Simulation summary

Within EAM (force field), NiCoFe6 [Amm2] is found to have an isotropic shear modulus μ (Hill approximation) of 69.23 GPa, a VRH Young's modulus of 182.7 GPa, a Poisson's ratio (Hill) of 0.320, an aggregate compressional wave velocity VP of 5.675 km/s, a transverse elastic wave velocity in the polycrystal of 2.922 km/s and an elastic-constant Debye temperature TD of 430.5 K.
Within PBEsol, Be2Ge [Fm-3m] is found to have an electronic density of states near the Fermi level (within about 0.2 eV) of 0.085 states/eV per atom.
Within PBE, AuGaS3 [C2/c] is found to have a mass density of 5.710 g/cm³, a mean distance to the closest neighbouring atom of 2.386 Å, a lattice parameter a of 5.540 Å, a b-axis lattice constant of 11.67 Å, a unit cell dimension c of 6.996 Å and an angle β between the conventional lattice vectors a and c of 111.1 deg.
Within PBE+D3(BJ), CuAu-type GaInAs2 (ε_[110] = +1.5%, uniaxial) is found to have a lowest zone-center optical phonon frequency (negative if imaginary) of 56.72 cm^-1.
Ge5C3 [P3m1] (at 4 GPa) was studied in r2SCAN, where its electronic density of states near the Fermi level (within about 0.2 eV) equals 0.304 states/eV per atom.
AlGaLa2O6 [P4/mmm] was studied in PET-OMat-S (machine-learned potential), where its lowest zone-center optical phonon frequency (negative if imaginary) equals 65.14 cm^-1.
Within PBE, SnTiPb2O6 [Pmm2] ((100) in-plane biaxial strain of -0.75%) is found to have a calculated band gap of 1.95 eV.
In the lab, MgO (Fm-3m) shows a volume of 9.34 Å³/atom (diffraction). MgO [R-3m] was studied in PET-MAD-S 1.6 (machine-learned potential), where its average volume per atom equals 9.4 Å³ per atom.